DFT results

DFT (r2SCAN) gives Cu4MgO3 (space group P-42c) a volume of 13.5 Å³/atom.

DFT (r2SCAN) predicts that InWO3 (space group Pn-3) has a volume of 14.4 Å³/atom.

r²SCAN+U predicts that LiNi2O(PO4) (space group Cc) has a volume of 10.2 Å³/atom.

DFT (r2SCAN) predicts that CaZn2O3 (space group Pnma) has a volume of 12.7 Å³/atom.

HSEsol gives BaPdO2 (space group Pnma) a volume of 18.2 Å³/atom.

DFT (r2SCAN) gives ZnTi6N4 (space group Cmcm) a volume of 11.2 Å³/atom.

r²SCAN+rVV10 predicts that RuIrO5 (space group P21/c) has a volume of 10.7 Å³/atom.

revTPSS gives TaReB (space group Pmma) a volume of 12.3 Å³/atom.

r²SCAN+rVV10 predicts that Tm2GeTe4 (space group C2/m) has a volume of 31.5 Å³/atom.

r²SCAN+U gives SrFeSi2O6 (space group C2221) a volume of 14.0 Å³/atom.

DFT (r2SCAN) gives Mo3GaC2 (space group P-6m2) (NSP calculation) a volume of 12.1 Å³/atom.

DFT (r2SCAN) predicts that Ti2GeWN6 (space group R3) has a volume of 10.4 Å³/atom.

r²SCAN+U+rVV10 gives Ni3SnO5 (space group Pc) a volume of 10.1 Å³/atom.

DFT (r2SCAN) gives Lu2BeO4 (space group Fd-3m) a volume of 11.9 Å³/atom.

DFT (r2SCAN) predicts that SrCaLu2O5 (space group Cmc21) has a volume of 14.2 Å³/atom.

DFT (r2SCAN) gives Ca3Hf2Ge (space group P21/m) a volume of 30.2 Å³/atom.

r²SCAN+U predicts that Fe2VO4 (space group P21/m) has a volume of 11.0 Å³/atom.

DFT (r2SCAN) predicts that CoBe (space group Pm-3m) has a volume of 8.5 Å³/atom. As measured, CoBe (Pm-3m) has a volume of 8.85 Å³/atom (diffraction).

DFT (r2SCAN) predicts that ZrTa2C2 (space group R-3m) has a volume of 13.5 Å³/atom.

r²SCAN+rVV10 gives TiV2S7 (space group P21/m) a volume of 19.2 Å³/atom.

DFT (r2SCAN) gives AuHfO3 (space group Pmmm) a volume of 14.6 Å³/atom.

DFT (r2SCAN) predicts that RuSiO4 (space group C2/m) has a volume of 9.1 Å³/atom.

DFT (r2SCAN) predicts that ordered Ba0.4Ca0.6O (space group P3) has a volume of 17.3 Å³/atom.

r²SCAN+rVV10 gives MgAg4Bi2 (space group P-3) a volume of 22.9 Å³/atom.